DFT results

Q: What does PBEsol give for Zn3Hg2Cd3S8 (space group P3m1) (-3% equibiaxial strain in (0001))?
A: The energy relative to the unstrained structure is 13.41 meV per atom and the average in-plane stress (tensile positive) is -3.215 GPa.

Task: estimate the PET-OMat-S (machine-learned potential) result for AuCa2 (space group Cmce) (uniaxially strained by -0.5% along [100]) (remark: without LO-TO splitting).
Answer: maximum zone-center phonon frequency (no LO-TO splitting) 163 cm-1

Q: What does r2SCAN give for BaZrN2 (space group I-42d)?
A: The atomic volume is 19.4 A^3/atom.

Task: estimate the MACE-MPA-0 (machine-learned potential) result for Sn2PtCdO6 (space group Cmmm) (uniaxially strained by -1.5% along [001]) (remark: without LO-TO splitting).
Answer: maximum zone-center phonon frequency (no LO-TO splitting) 629 cm-1

Q: What does vdW-DF3-opt2 give for PtSc3O (space group Pm-3m)?
A: The wavenumber of the lowest-lying optical phonon at the Brillouin zone centre (negative if imaginary) is 91.03 cm-1.

Task: estimate the DSH result for BiRbSTe (space group R3m).
Answer: theoretical direct band gap 2.223 eV

Q: What does PBEsol+DMFT give for InNi2IrB (space group P4/mmm)?
A: The largest paramagnetic-state d-shell local moment at long times is 0.084 Bohr magnetons, the maximum equal-time d-shell moment is 0.998 Bohr magnetons and the mass enhancement m*/m is 1.230.

Task: estimate the LDA result for TaZr2N3 (space group Immm).
Answer: DOS near E_F (about ±0.2 eV) 0.353 states/eV per atom

Task: estimate the r2SCAN result for Ba2Au3Ga (space group Pmm2).
Answer: mass density 9.177 g/cm³, avg. NN distance r_NN 2.915 angstrom, a-axis lattice constant 4.380 angstrom, b-axis lattice constant 4.728 angstrom, lattice parameter c 8.173 angstrom and average of the 12 shortest interatomic distances from the Ba site 3.502 angstrom

Q: What does vdW-DF2 give for calcium metatantalate (space group C2/m)?
A: The atomic volume is 14.7 A^3/atom.
As measured, CaTa2O6 (Pnma) has a volume of 12.41 Å³/atom (diffraction).

Q: What does LDA give for Ba2BN2Br (space group R-3m)?
A: The heat of formation is -1.79 eV/atom.

Q: What does PBEsol give for NbVRu (space group I4mm)?
A: The DOS near E_F (about ±0.2 eV) is 0.848 states/eV per atom, the ⟨v_F⟩ is 4.089 10⁵ m/s, the G_VRH is 86.09 GPa, the Young's modulus (Voigt–Reuss–Hill average) is 230.8 GPa, the single-crystal elastic constant C11 is 361.9 GPa and the single-crystal elastic constant C12 is 196.4 GPa.

Task: estimate the PET-OMAD-S (machine-learned potential) result for YCsSe2 (space group R-3m).
Answer: atomic volume 31.1 A^3/atom

Task: estimate the PET-OMAD-S (machine-learned potential) result for AgCaSrAs (space group F-43m).
Answer: atomic volume 25.0 A^3/atom

Task: estimate the PET-OMAD-S (machine-learned potential) result for SnMg2S3 (space group P-3m1).
Answer: G_VRH 41.27 GPa, Young's modulus (Voigt–Reuss–Hill average) 103.4 GPa, single-crystal elastic constant C11 116.5 GPa, single-crystal elastic constant C12 41.14 GPa, single-crystal elastic constant C13 46.35 GPa and single-crystal elastic constant C33 126.2 GPa

Task: estimate the PBEsol result for Cu2PbSeTe2 (space group Cmc21).
Answer: wavenumber of the lowest-lying optical phonon at the Brillouin zone centre (negative if imaginary) 22.05 cm-1

Q: What does HSE06 give for B2PN (space group Amm2)?
A: The theoretical electronic band gap is 0.99 eV.

Q: What does CHGNet 0.3.0 (machine-learned potential) give for Cd2SeTe (space group P-4m2) (uniaxially strained by -2.25% along [001])?
A: The atomic volume is 33.0 A^3/atom.

Q: What does r2SCAN give for SrGeSn2O6 (space group Imm2) (remark: doubtful: this method may have relaxed the cell to another structure than the given one)?
A: The electron band mass is 0.63 m₀.

Task: estimate the HSE06 result for RbAgTe (space group P63/mmc).
Answer: mass density 5.052 g/cm³, avg. NN distance r_NN 3.131 angstrom, a-axis lattice constant 4.827 angstrom, lattice parameter c 10.46 angstrom and average of the 12 shortest interatomic distances from the Rb site 3.821 angstrom

Task: estimate the LDA result for MoIrRuNb (space group Pmmm) (in the NbRuIrCo lattice).
Answer: DOS near E_F (about ±0.2 eV) 0.890 states/eV per atom and ⟨v_F⟩ 6.106 10⁵ m/s

Task: estimate the MACE-MPA-0 (machine-learned potential) result for MgFeNi2C (space group P4/mmm) (-0.5% uniaxial strain along [100]).
Answer: atomic volume 11.1 A^3/atom

Task: estimate the PET-OMat-S (machine-learned potential) result for Ag4KCsRb2Te4 (space group C2/m).
Answer: wavenumber of the lowest-lying optical phonon at the Brillouin zone centre (negative if imaginary) 28.46 cm-1

Q: What does MACE-MPA-0 (machine-learned potential) give for Sn3Y4Ge (space group Cm)?
A: The G_VRH is 40.71 GPa, the Young's modulus (Voigt–Reuss–Hill average) is 101.3 GPa, the max. Γ phonon freq. (computed cell) is 179.2 cm-1, the energy of mixing ΔE_mix (reference states: YSn and YGe, both in space group Cmcm) is 21.26 meV per atom, the isotropic Poisson ratio (VRH) is 0.245 and the longitudinal wave velocity of the polycrystalline aggregate is 4.432 km/s.

Task: estimate the PBEsol result for Ba4Sn3O10 (space group I4/mmm).
Answer: atomic volume 14.9 A^3/atom

Q: What does HSE06 give for GaNbTiZr (space group Cmm2)?
A: The theoretical electronic band gap is 0.00 eV.

Task: estimate the PET-OMat-S (machine-learned potential) result for NiAl4Si (space group P4/mmm) (on the lattice of PtAl4Si) (remark: without LO-TO splitting).
Answer: maximum zone-center phonon frequency (no LO-TO splitting) 332 cm-1

Task: estimate the r2SCAN result for ZnPbMg2Se4 (space group I-42m) (in the Mg2HgZnSe4 lattice) (remark: without LO-TO splitting).
Answer: maximum zone-center phonon frequency (no LO-TO splitting) 306 cm-1

Q: What does r2SCAN give for Sr2AsCl (space group R-3m)?
A: The atomic volume is 31.3 A^3/atom.

Task: estimate the PBEsol result for HgW8 (space group I4/mmm) (remark: without LO-TO splitting).
Answer: maximum zone-center phonon frequency (no LO-TO splitting) 210 cm-1

Q: What does HSE06 give for potassium fluoroselenite (space group P2_1/m) (uniaxially strained by +0.8% along [100])?
A: The longest Se–neighbour distance in the first coordination sphere is 1.633 angstrom and the avg. transverse strain ε_T is -0.215 %.

Q: What does r2SCAN give for In2Sc6O (space group Fm-3m)?
A: The mass density is 4.715 g/cm³, the avg. NN distance r_NN is 2.435 angstrom, the a-axis lattice constant is 8.988 angstrom and the average first-shell bond length around the Sc site is 2.222 angstrom.